Calculated properties

Formula & Space group & Case & measured & Theory & Remark & Result \\
\hline
Ga7As5Sb2 & I-4m2 & - & - & GFN1-xTB (tight binding) & without LO-TO splitting & highest zone-center phonon 241 cm-1 \\
AlInS$_2$Se & Cc & - & - & DFT-r2SCAN & - & mean electronic relative permittivity 4.628; long-wavelength refractive index (mean over directions) 2.151 \\
Cr$_3$Si & Pm$\bar{3}$n & -2.4% biaxial strain in the (001) plane & - & DFT-r2SCAN & - & lowest optical phonon at the zone centre (negative if imaginary) 227.6 cm⁻¹ \\
BiGa$_2$Sb & I$\bar{4}$2d & - & - & DFT-r2SCAN & - & lattice constant a 6.242 Å; lattice constant c 12.47 Å; density 6.426 g/cm³; mean distance to the nearest neighbour 2.684 Å; mean distance from Sb to its 4 nearest neighbours 2.665 Å \\
As$_2$Ga$_7$N$_3$Sb$_2$ & P1 & - & - & DFT (LDA) & doubtful: it includes the strain energy of another functional's geometry & formation energy -0.27 eV/atom \\
BeCd$_3$HgTe$_5$ & P1 & - & - & PET-OMat-S (machine-learned potential) & - & formation energy -0.37 eV/atom \\
BrMg$_2$N & R$\bar{3}$m & - & - & DFT-r2SCAN & - & volume 15.2 Å³/atom \\
AlCu$_2$Ta & Cmmm & - & - & DFT-PBEsol & - & volume 13.6 Å³/atom \\
Cd$_4$S$_3$Te & Cm & - & - & r2SCAN+rVV10 & doubtful & hole mass (harmonic mean over directions) 0.341 m_e \\
Cd$_4$HgSeTe$_4$ & Imm2 & - & - & optPBE-vdW & - & volume 35.5 Å³/atom \\
BaMoO$_4$ & I4$_1$/amd & - & BaMoO4 (I41/a): volume = 16.67 Å³/atom (298 K, diffraction) & PET-OMat-S (machine-learned potential) & - & volume 19.8 Å³/atom \\
YTeI & P4/nmm & - & - & DFT-PBEsol & without LO-TO splitting & highest zone-center phonon 174 cm-1 \\
Pb$_3$Se$_2$Te$_3$Zn$_2$ & R3m & - & - & PBE0 & - & computed smallest direct gap 1.819 eV \\
Cs$_4$Li$_3$NaSe$_4$ & I$\bar{4}$2m & - & - & DFT-PBEsol & - & bulk modulus 20 GPa \\
gahnite (Al$_2$O$_4$Zn) & - & -1.5% biaxial strain in the (001) plane & - & DFT (LDA) & - & computed band gap 4.12 eV \\
As$_2$LaSb$_2$Sr & Amm2 & - & - & PBEsol+SOC & doubtful & density of states within about 0.2 eV of the Fermi level 0.358 states/eV per atom \\
Au$_2$Mo & Fd$\bar{3}$m & - & - & r2SCAN-L & - & density of states within about 0.2 eV of the Fermi level 1.129 states/eV per atom \\
Al$_3$As$_2$In$_2$Sb$_3$ & R3m & - & - & DFT (LDA) & without LO-TO splitting & highest zone-center phonon 362 cm-1 \\
BaInPtSn$_2$ & Imm2 & - & - & MACE-MPA-0 (machine-learned potential) & - & lowest optical phonon at the zone centre (negative if imaginary) 48.66 cm⁻¹ \\
AlScSn & Cmcm & - & - & PET-OMat-S (machine-learned potential) & - & volume 21.5 Å³/atom \\
S$_5$Te$_3$Zn$_8$ & P3m1 & - & - & Stillinger-Weber (force field) & - & volume 23.1 Å³/atom \\
AuPSr & P$\bar{6}$m2 & - & - & DFT-HSE06 & - & density of states within about 0.2 eV of the Fermi level 0.094 states/eV per atom \\
Ge$_3$SSe$_2$Y$_6$ & C2/m & -0.75% biaxial strain in the (001) plane & - & DFT-PBEsol & - & lowest optical phonon at the zone centre (negative if imaginary) 96.12 cm⁻¹ \\
TiY3N4 & Pm & - & - & DFT-r2SCAN & doubtful: the result may have an error that comes from the set-up or the analysis & mean distance from the Y site to its first shell of neighbours 2.302 Å \\